Compound, Symmetry, System, experiment, Theory, Remark, Result
tetragonal NaAg2Cl3, I4/mmm, -, -, DFT-PBEsol, -, formation energy per atom -0.90 eV atom⁻¹
orthorhombic GaAl4N5, Immm, -3% uniaxial strain along [010], -, DFT-PBEsol, -, V/N 8.4 A^3/atom
orthorhombic In2S (indium(I) sulfide), Cmcm, -, -, HSE12s, without LO-TO splitting, highest Γ-point phonon frequency 155 cm-1
monoclinic Y2S3 (yttrium(III) sulfide), C2/c, -, Y2S3 (P21/m): formation enthalpy -1180 kJ/mol (298 K), DFT-PBEsol, -, formation energy per atom -2.13 eV atom⁻¹
trigonal GaAl2N2P, P3m1, -, -, SCAN, -, electronic density of states near the Fermi level (within about 0.2 eV) 0.060 states/eV per atom
Hf2CuGe, P4/mmm, -, -, DFT-r2SCAN, -, V/N 17.3 A^3/atom
orthorhombic AlBN2, Pmc21, at 2 GPa, -, LAK, -, theoretical band gap Eg 5.18 eV
trigonal Sn3Ge4C, P3m1, +2% uniaxial strain along [0001], -, DFT-PBEsol, doubtful, electronic density of states near the Fermi level (within about 0.2 eV) 0.166 states/eV per atom
tetragonal Li2InGaTe4, I-4, -, -, DFT-r2SCAN, -, frequency of the lowest Γ-point optical mode (negative values denote imaginary frequencies) 48.12 cm-1; average electronic part of the relative permittivity 6.506; isotropically averaged refractive index n(λ → ∞) 2.551; ne − no 0.102
orthorhombic HRhS2, Pmn21, -2% biaxial strain in the (010) plane, -, r²SCAN+D3(BJ), -, E_strained − E_unstrained 7.576 meV per atom; average in-plane stress (tensile positive) -3.947 GPa
GaAlB2As2P2, Pm, -, -, HLE17, -, theoretical band gap Eg 1.04 eV
triclinic Rb3LuBrCl5, P1, -, -, DFT-r2SCAN, -, cell parameter a 7.487 angstrom; unit-cell parameter b 7.693 angstrom; unit-cell edge length c 8.054 angstrom; D_calc 3.250 g/cm³; ⟨dNN⟩ 2.803 angstrom
tetragonal CaZn3Te4, P-4m2, -, -, PET-OMAD-S (machine-learned potential), -, frequency of the lowest Γ-point optical mode (negative values denote imaginary frequencies) 19.01 cm-1
cubic K2TaRuO6, Fm-3m, -, -, TPSS, "doubtful: the cells may be in different spin or electronic states, so their differences needn't come from the stated change", electronic density of states near the Fermi level (within about 0.2 eV) 0.334 states/eV per atom
tetragonal Zr3Te2, I4/mmm, -, -, optB88-vdW, doubtful: it includes the strain energy of another functional's geometry, formation energy per atom -0.72 eV atom⁻¹
triclinic Mg5HgS2Se2Te2, P1, -, -, DFT-r2SCAN, -, theoretical band gap Eg 1.81 eV
BaSrI2Cl2, R3m, -, -, DFT-r2SCAN, doubtful: the cell and its end members may not have kept one structure, "energy of mixing ΔE_mix (reference states: BaSrCl4 and BaSrI4, both in space group R-3m) 81.14 meV per atom"
monoclinic Ni10SnSb, C2/m, -, -, optB86b-vdW, doubtful: it includes the strain energy of another functional's geometry, "energy of mixing ΔE_mix (reference states: Ni5Sb and Ni5Sn, both in space group Cmmm) 0.061 meV per atom"
3R graphite (carbon), -, -2% uniaxial strain along [11-20], unstrained C (R-3m): volume 8.74 Å³/atom (diffraction), DFT (LDA), -, V/N 8.4 A^3/atom
hexagonal Ba2NiAuAs2, P-6m2, -, -, DFT-PBEsol, -, νH 0.300; polycrystalline longitudinal sound velocity 3.704 km/s; polycrystalline shear wave velocity 1.981 km/s; elastic-constant Debye temperature TD 225.2 K
La2NiSi3, Pmm2, on the lattice of Sr2NiSi3, -, WC, -, electronic density of states near the Fermi level (within about 0.2 eV) 0.611 states/eV per atom
hexagonal Ag2Cu, P63/mmc, on the lattice of Pt2Cu, -, DFT-r2SCAN, -, "⟨dNN⟩ 2.650 angstrom; ⟨dNN⟩ (Ag site, 12-fold coordination) 2.737 angstrom"
cubic Sc3Au, Pm-3n, -, -, OFR2, -, electronic density of states near the Fermi level (within about 0.2 eV) 1.178 states/eV per atom
orthorhombic La4CuIn3, Pmm2, -, -, DFT-r2SCAN, -, "D_calc 6.439 g/cm³; ⟨dNN⟩ 2.992 angstrom; cell parameter a 4.596 angstrom; unit-cell parameter b 4.796 angstrom; unit-cell edge length c 11.28 angstrom; ⟨dNN⟩ (Cu site, 9-fold coordination) 3.154 angstrom"
rhombohedral Ga5P4Sb, R3m, -, -, DFT-r2SCAN, -, cell parameter a 3.948 angstrom; unit-cell edge length c 48.52 angstrom; D_calc 4.519 g/cm³; ⟨dNN⟩ 2.381 angstrom
tetragonal PtCuGa4, P4/mmm, -, -, PET-OMat-S (machine-learned potential), -, V/N 17.4 A^3/atom
orthorhombic Pt2Rh3Au4, Fmm2, -, -, DFT-HSE06, doubtful, V/N 15.9 A^3/atom
TiCoBi, F-43m, -, -, DFT (LDA), -, frequency of the lowest Γ-point optical mode (negative values denote imaginary frequencies) 212.0 cm-1
L12 Pd3Sn, -, -, volume 15.61 Å³/atom (diffraction), PET-OMat-S (machine-learned potential), -, V/N 16.5 A^3/atom
monoclinic CuHg2AlTe4, Cm, -, -, DFT-PBEsol, -, V/N 30.4 A^3/atom
orthorhombic ReFeB2, Amm2, -, -, optB88-vdW+SOC, -, electronic density of states near the Fermi level (within about 0.2 eV) 0.667 states/eV per atom; largest atomic spin magnetic moment 1.454 μ_B; largest single-atom μ_orb (magnitude) 0.040 μ_B
tetragonal Cs2TeCl4Br2, I4/mmm, -, -, DFT-HSE06, -, V/N 36.2 A^3/atom